DFT results

revPBE run on BaEu2ZnO5 (Pnma) finished: magnetic moment = 1.33 μB/atom
r2SCANh run on NaGe3P3 (Pmc2_1, orthorhombic), using the r²SCAN-relaxed structure finished: theoretical minimum direct energy gap = 2.16 eV
r2SCAN-L run on rock-salt YbS (Fm-3m) (remark: the same as its TO mode, since it is a metal in this method) finished: zone-centre longitudinal optic mode frequency = 222 cm^-1; vs lab value: zone-centre LO phonon = 276 cm⁻¹ (77 K, IR)
BLYP run on antifluorite Mg2Ge finished: E_form = -0.36 eV/atom; vs lab value: formation enthalpy = -103 kJ/mol (least negative of the published measurements)
PBE0 run on Ba (Im-3m, cubic) finished: V/N = 67.2 Å^3/atom; vs lab value: volume = 62.50 Å³/atom (5 K, diffraction)
DFT-HSE06 run on β-CdP2 (P43212) finished: lattice parameter a = 5.323 Å, lattice parameter c = 19.860 Å; vs lab value: a = 5.29, c = 19.74 Å (tetragonal, ZnP2 type)
DFT-PBEsol run on MgNaF3 (Pnma, orthorhombic) finished: polycrystalline shear modulus G = 43.0 GPa, effective isotropic Young modulus Y = 108 GPa, Poisson coefficient ν in the isotropic approximation = 0.251, stiffness matrix element C11 = 136 GPa, stiffness matrix element C12 = 41.3 GPa, stiffness matrix element C13 = 50.2 GPa; vs lab value: shear modulus = 46.7 GPa (orthorhombic perovskite, single crystal, 298 K, isotropic average)
r2SCAN+D3 run on A15 GaCr3 finished: V/N = 14.0 Å^3/atom; vs lab value: volume = 12.58 Å³/atom (diffraction)